GaAlP$_2$ [P3m1]; PBEsol; hole effective mass (harmonic mean over directions): 0.297 m_e
T2-MgAl2C2 [P-3m1], +2.4% biaxial strain in the (0001) plane; PBE; CBM effective mass: 0.37 m_e
SnSe$_2$ [Ibam]; GW (G0W0 from PBEsol); theoretical bandgap: 2.34 eV; vs lab value: SnSe2 (phase not stated): band gap = 1.0 eV (single crystal, indirect)
WMoS$_2$Te$_2$, nanosheet, +2% biaxial strain in its plane; r2SCAN (remark: doubtful); hole effective mass (harmonic mean over directions): 0.474 m_e
Si3CGe2 [P3m1]; PBEsol; lattice parameter a: 3.643 Å; c: 9.113 Å; theoretical density: 3.828 g/cm^3; mean NN distance: 2.152 Å; minimum first-shell coordination distance d$_{min}$ of Ge: 2.309 Å; largest Ge–ligand distance in the first coordination shell: 2.387 Å
Zr$_2$SnPtS$_8$, nanosheet; HSE06; theoretical minimum vertical band gap: 1.815 eV
CuAl$_3$ [P4/mmm]; PBE; lowest ω$_{opt}$(Γ) (< 0 if imaginary): 115.4 cm⁻¹
AgPb4O4Cl, sheet, +1% biaxial strain in its plane; PBEsol; ionization potential (IP): 5.72 eV
MoSeTe, nanosheet, +2.4% uniaxial strain in its plane, at right angles to a shortest lattice vector; LDA; conduction band minimum below the vacuum level: 4.27 eV
HgSe$_2$ [Pa$\bar{3}$], on the lattice of HgS2; PBE; mean NN distance: 2.491 Å; average first-shell bond length around the Se site: 2.355 Å
IrO2 [P42/mnm], -1% uniaxial strain along [001]; PET-OMAD-S (machine-learned potential) (remark: without LO-TO splitting); top zone-centre optical mode: 774 cm⁻¹; vs lab value: unstrained IrO2 (rutile, P42/mnm): highest zone-centre phonon = 752 cm⁻¹ (Raman scattering)
Lu$_3$Fe$_2$Si$_3$ [Cmcm]; PBE; lattice parameter a: 4.038 Å; cell length b: 10.24 Å; c: 13.33 Å
NaHTeO$_4$ [P2$_1$/c]; r2SCAN (remark: doubtful); hole effective mass (harmonic mean over directions): 4.829 m_e
Ge2SSe [Pmn21]; LDA; V/N: 20.2 A^3/atom
CaSrSn$_2$O$_6$ [Amm2]; MACE-MPA-0+D3(BJ) (machine-learned potential); lowest ω$_{opt}$(Γ) (< 0 if imaginary): -92.31 cm⁻¹
rhombohedral BaTiO$_3$ [R3m], -0.8% biaxial strain in the (10-10) plane; rigid-ion Morse (force field); lowest ω$_{opt}$(Γ) (< 0 if imaginary): 191.4 cm⁻¹
WZrS$_2$Te$_2$ [P$\bar{6}$m2]; PBE+D3(BJ); V/N: 22.7 A^3/atom
Sr2HfRuO6 [I4/m], +2% equibiaxial strain in (001); PBEsol; mean density of states in a window of roughly ±0.2 eV centred on E$_F$: 0.273 states/eV per atom; spin polarization around the Fermi energy: -91.46 %; maximum local spin moment: 1.388 Bohr magnetons; elastic strain energy: 10.30 meV per atom; mean biaxial stress (tension positive): 6.527 GPa
L10 PtPd, -0.5% biaxial strain in the (001) plane; vdW-DF-C09; mean density of states in a window of roughly ±0.2 eV centred on E$_F$: 1.803 states/eV per atom; elastic strain energy: 0.669 meV per atom; mean biaxial stress (tension positive): -1.288 GPa
MnS$_2$ [Pnnm]; PET-OMat-S (machine-learned potential) (remark: not the ground state; doubtful: it includes the strain energy of another functional's geometry); total energy with respect to the pyrite-type structure: -19.62 meV per atom
Ba$_3$MgV$_2$O$_9$ [P$\bar{3}$m1]; PBE+U; E$_f$: -2.92 eV per atom
WTaN$_2$ [P$\bar{3}$m1]; PBE; V/N: 10.5 A^3/atom
delta-AuSn [P63/mmc], -1% uniaxial strain along [1-100]; PBE; mean density of states in a window of roughly ±0.2 eV centred on E$_F$: 0.337 states/eV per atom; average Fermi velocity: 11.23 10⁵ m/s; elastic strain energy: 0.068 meV per atom; axial stress under uniaxial loading (tensile positive): -0.181 GPa
VZn2Al [P4/mmm], -3% biaxial strain in the (100) plane, other dimensions held; PBE; mean density of states in a window of roughly ±0.2 eV centred on E$_F$: 0.326 states/eV per atom; average Fermi velocity: 4.507 10⁵ m/s; elastic strain energy: 26.16 meV per atom; mean biaxial stress (tension positive): -10.20 GPa